Simulation summary

Formula, Symmetry, Case, Method, Remark, Computed band gap [eV], experiment
cubic strontium stannate, #221, -, GW (G0W0 from PBE), -, 3.06, "SrSnO3 (Pnma): band gap = 3.9 eV (powder, 295 K, UV-Vis-NIR reflectance)"
iridium ditelluride, #12, +1% biaxial strain parallel to (001), TPSS, -, 0.00, "unstrained IrTe2 (C2/m): band gap = 0 eV (a metal, no gap)"
Al₂SeS, -, "two-dimensional structure, biaxial in-plane strain ε = -0.75%", HSE06 hybrid DFT, -, 2.86, -
ScGe₂SbTe₅, #156, +3% biaxial strain parallel to (0001), PBE+rVV10L, -, 0.31, -
Ta₂GaAl, #65, -, GGA-PBEsol, -, 0.00, -
Ta₂NbW₂C₅, #12, -, optB88-vdW, -, 0.00, -
BiF3, Pnma, -1% biaxial strain in the (001) plane, PW91, -, 5.00, -
KAlGeO₄, #159, -, PBE0@PBE, -, 6.47, -
LiGaO2, P41212, -, HSE06 hybrid DFT, -, 5.08, "LiGaO2 (Pna21): band gap = 5.6 eV (powder, optical band gap)"
SiGe5N8, I-4, "+2% biaxial strain in the (001) plane, other dimensions held", HSE06@PBE, -, 2.89, -
In₂GaAlO₆, #187, -, DFT-LDA, -, 1.99, -
HfSnS₂Se₂, #156, -, GW (G0W0 from LDA), -, 0.52, -
WCoNiSi₆, #156, -, vdW-DF, -, 0.00, -
In₂GaAs₃, #119, -, SCAN, doubtful: so small a gap may close between the k-points, 0.02, -
TiNb₃Ru₈Al₄, #166, -1.2% biaxial strain parallel to (0001), GGA-PBEsol, -, 0.00, -
CrNiSe₂, #164, -, HSEsol, -, 0.00, -
Ge3Sn, P3m1, -, r2SCAN+SOC, -, 0.00, -
TlBiOSe, #12, -, GGA-PBE, -, 0.44, -
ScInN2, P-3m1, -, GGA-PBEsol, -, 0.65, -
In₂TeS, #69, +2% biaxial strain parallel to (010), r2SCAN meta-GGA, -, 0.40, -
ScCuSTe, Pmm2, -, r2SCANh, -, 0.31, -
anatase TiO2, I41/amd, +2% biaxial strain in the (001) plane, r2SCAN meta-GGA, -, 2.35, "unstrained TiO2 (anatase, I41/amd): band gap = 3.2 eV"
2H delafossite copper indium oxide, -, -, r2SCAN meta-GGA, -, 0.67, -
Ag₂CoGeO₄, #164, +2% biaxial strain parallel to (101̄0), PBE+D3(BJ), -, 0.00, -
GeIn₃SbSe₇, #156, -2.25% biaxial strain parallel to (0001), PBE0, -, 1.06, -
IrRhNiAl3, P3m1, -, LAK, -, 0.00, -
WCr2B3, Amm2, +2% biaxial strain in the (001) plane, GGA-PBEsol, -, 0.00, -
RbLuAsI, R3m, at 4 GPa, PBE0@PBE, -, 3.04, -
thallium bromide, -, "two-dimensional structure, biaxial in-plane strain ε = +0.8%", PW91, -, 2.99, -
KCdWNbO₆, #216, -, TPSS, -, 0.00, -
Ga₃PAsSb, #156, using the Al₃PAsSb cell parameters, GGA-PBE, -, 0.00, -
Sc₂YN₃, #139, using the Sc₂InN₃ cell parameters, AM05, -, 0.00, -